compound, space group, system, theory, remark, result, measured
gamma-Cu3Sn, "Fm-3m, #225", -, MACE-MPA-0 (machine-learned potential), -, volume 14.5 Å³ per atom, "Cu3Sn (Cmcm): volume = 14.28 Å³/atom (293 K, diffraction)"
Cu2Se (copper(I) selenide), "Cmcm, #63", -, SevenNet-l3i5 (machine-learned potential), -, volume 18.5 Å³ per atom, Cu2Se (F-43m): volume = 16.60 Å³/atom (diffraction)
C3H5N3O4, "Cc, #9", -, r²SCAN+D3(BJ), -, lowest optical phonon at the zone centre (negative if imaginary) 58.50 cm⁻¹, -
FeOF (iron oxyfluoride), "P41212, #92", -, HSE03, not the ground state, calculated band gap 2.42 eV, -
SrBi2O4, "C2/m, #12", -, HSE06+D3(BJ), -, calculated band gap 3.71 eV, -
SrCoAlO6, "P-31c, #163", in the unit cell of SrCoGaO6, DFT-HSE06, -, calculated band gap 0.00 eV, -
La2Ni3MnGa4, P-4m2, -, DFT-r2SCAN, -, net moment 0.33 μB per atom, -
La3SnN2, I4/mmm, -, DFT-HSE06, -, calculated band gap 0.00 eV, -
Al2Ni, "Pnma, #62", -, DFT-r2SCAN, -, density of states within about 0.4 eV of the Fermi level 0.232 states/eV per atom, -
RuRh, "P-3m1, #164", +3% [11-20] uniaxial strain, DFT-PBEsol, -, "density of states within about 0.2 eV of the Fermi level 1.193 states/eV per atom; energy relative to the unstrained cell 15.14 meV/atom; uniaxial stress, positive in tension 11.74 GPa", -
Ba3SiF2, "Immm, #71", -, PET-MAD-S 1.6 (machine-learned potential), -, lowest optical phonon at the zone centre (negative if imaginary) -84.02 cm⁻¹, -
Ga4Al3P3Sb4, "R3m, #160", +1.6% biaxial strain parallel to (0001), DFT-PBEsol, -, "energy relative to the unstrained cell 4.986 meV/atom; mean in-plane stress, positive in tension 2.012 GPa", -
SnZn4Se4Te, "R3m, #160", -, r²SCAN+rVV10, -, energy of formation -0.44 eV per atom, -
TiPt6Ge6, "P6/mmm, #191", -, WC, -, spin polarisation near the Fermi level 14.50 %; largest spin moment on one atom 0.646 μB, -
C6H7N3O3, "P21/c, #14", -0.8% biaxial strain parallel to (001), RS-DDH, -, calculated smallest direct gap 5.779 eV, -
ordered NaAl0.5Ga0.5S0.5Se1.5, "P1, #1", -, DFT-HSE06, -, density 3.338 g/cm³; mean distance to the nearest neighbour 2.445 Å; lattice constant a 6.479 Å; lattice constant b 6.621 Å; lattice constant c 6.609 Å; mean distance from the Na site to its 4 nearest neighbours 2.875 Å, -